* cubic Rb2Se: r2SCAN density ρ 3.18 g/cm³, ΔE vs. competing phases -180 meV atom⁻¹, cohesive energy 2.60 eV atom⁻¹ [experiment: density 3.22 g/cm³, cohesive energy 2.78 eV per atom (heats of formation)]
* KNb(BO3)2 in #148: r2SCAN+rVV10 average volume per atom 12.2 A^3/atom
* PdPS in P21/c: r2SCAN density ρ 5.30 g/cm³, cohesive energy 3.96 eV atom⁻¹ [experiment: PdPS (Pbcn): density 5.13 g/cm³ (single crystal, directly measured)]
* Hf6RuSb2 in #189: r2SCAN ΔH_f -0.55 eV atom⁻¹
* NaZnN in P63/mmc: rev-vdW-DF2 calculated bandgap 0.00 eV
* ThPt in #221: r2SCAN net spin moment 0.00 Bohr magnetons per atom
* MoO3 in Pc: HSE06 calculated minimum direct band gap 3.75 eV [experiment: MoO3 (orthorhombic alpha-MoO3, Pnma): smallest direct gap 3.2 eV (nanostructure, diffuse reflectance spectroscopy)]
* HgPt2Te4 in #227: r2SCAN+rVV10 net spin moment 0.00 Bohr magnetons per atom
* Ca4YO4N in #139: an independent-particle absorption spectrum (r2SCAN+rVV10, shifted to HSE06's gap) Δn at 589 nm 0.246, real part of the complex refractive index at 589 nm 2.21, calculated offset of the absorption edge above E_g 0.00 eV
* YPt2B in #180: phonons alone in r2SCAN, at 300 K electron mean free path λ at 300 K (r2SCAN) 11.8 nm
* Ta2Co3Si in #194: r2SCAN+rVV10 net spin moment 0.06 Bohr magnetons per atom
* LiCaAuSb in #216: r2SCAN ΔH_f -0.59 eV atom⁻¹